Computed values

[rev-vdW-DF2] Pt2SnS6 (P-31m), biaxial ε∥ = -2%, (0001) plane (remark: doubtful): harmonic mean of the directional hole effective masses = 0.966 m0
[EAM (force field)] Ni2PdCo3Fe2 (Pmm2): atomic volume = 12 Å³ per atom
[rSCAN] SnSi4C5 (P3m1), +4.5% uniaxial strain along [11-20], other dimensions held: harmonic mean of the directional hole effective masses = 0.588 m0
[r2SCAN+rVV10] IrTe2 (C2/m) (remark: doubtful: it includes the strain energy of another functional's geometry): total energy with respect to the pyrite-type structure = -78.74 meV/atom
[DFT-LDA] InBP2 (P-3m1): N(E) within ~0.2 eV of EF = 0.361 states/eV per atom
[HSE06 hybrid DFT] MnS2 (Pnnm), uniaxially strained by +1.5% along [100]: maximum site-projected spin moment = 1.331 μB [expt.: unstrained MnS2 (Pa-3): ordered moment 5 μB (for Mn, 4.2 K)]
[PBE+D3(BJ)] α-SnO (P4/nmm), uniaxially strained by +2.4% along [001]: lattice parameter a = 3.832 Å, c-axis length = 4.862 Å, volumetric mass density = 6.267 g/cm3, mean distance to the closest neighbouring atom = 2.244 Å, shortest center-to-vertex distance in the Sn coordination polyhedron = 2.244 Å, maximum first-shell Sn–neighbour separation r_max = 2.244 Å [expt.: unstrained SnO (romarchite, P4/nmm): a = 3.79, c = 4.83 Å; unstrained SnO (tetragonal, P4/nmm): density 6.45 g/cm³ (298 K)]
[PET-MAD-S 1.6 (machine-learned potential)] MgCdSTe (R3m), biaxial ε∥ = +3%, (10-10) plane: strain energy per atom = 11.71 meV/atom, average in-plane normal stress (+ tensile, − compressive) = 2.115 GPa
[PET-OMat-S (machine-learned potential)] CrMo6WN8 (Pm), biaxial ε∥ = -2%, (001) plane: atomic volume = 10 Å³ per atom
[EAM (force field)] CoAg2Cu (Ama2), -2% uniaxial strain along [010]: strain energy per atom = 1.976 meV/atom, tension-positive uniaxial stress = -2.149 GPa
[DFT (PBEsol)] Ni4GeSi (Pmc2_1): enthalpy of formation = -0.5 eV per atom
[PET-MAD-S 1.6 (machine-learned potential)] VBiO4 (Cmmm): GH = 65.82 GPa, aggregate Young's modulus Y (VRH) = 173.2 GPa, Poisson's ratio (Voigt–Reuss–Hill average) = 0.315, speed of sound (longitudinal, polycrystalline) = 5.898 km/s, aggregate shear-wave velocity VS = 3.063 km/s, θD from elastic constants = 436.5 K
[DFT (PBEsol)] Pt3Zn2La (Cmmm), uniaxially strained by +1.6% along [010]: atomic volume = 18 Å³ per atom
[DFT (PBEsol)] Sr2HfZrO6 (I4/m) (remark: doubtful): harmonic mean of the directional hole effective masses = 2.295 m0
[DFT (PBE)] VSeTe, nanosheet: enthalpy of formation = -0.5 eV per atom
[DFT (PBE)] TaNbW2Mo2 (Amm2), +2% uniaxial strain along [010]: N(E) within ~0.2 eV of EF = 0.497 states/eV per atom
[r2SCAN meta-GGA] stannite-type SnCdCu2Te4, biaxial ε∥ = +2.4%, (001) plane: atomic volume = 31 Å³ per atom
[PET-OMat-S+D3(BJ) (machine-learned potential)] ScAsSe2Te (R3m), in the unit cell of ScSbSe2Te: lowest optical-branch frequency at the BZ center (negative for an imaginary mode) = 43.41 cm⁻¹
[PET-OMat-S (machine-learned potential)] InAlN2 (P3m1), +2% biaxial strain in the (11-20) plane: atomic volume = 14 Å³ per atom
[DFT (PBEsol)] cubic MoNiSr2O6, applied [001]–[110] shear of +3%: mean distance to the closest neighbouring atom = 2.083 Å, shortest center-to-vertex distance in the Ni coordination polyhedron = 1.997 Å, maximum first-shell Ni–neighbour separation r_max = 1.997 Å
[MACE-MPA-0 (machine-learned potential)] L12 TaRh3 (Pm-3m): atomic volume = 15 Å³ per atom [expt.: volume 14.38 Å³/atom (diffraction)]
[PET-OMat-S (machine-learned potential)] cubic ZrO2 (Fm-3m): atomic volume = 11 Å³ per atom [expt.: volume 11.34 Å³/atom (diffraction)]
[DFT (PBEsol)] Sn2KSbF2 (P-6m2), under 2 GPa: atomic volume = 22 Å³ per atom
[DFT-LDA] InZr2C MAX phase (remark: doubtful: the average over energy may be far from the value at the Fermi level itself, and can even change the other way): N(E) within ~0.2 eV of EF = 0.288 states/eV per atom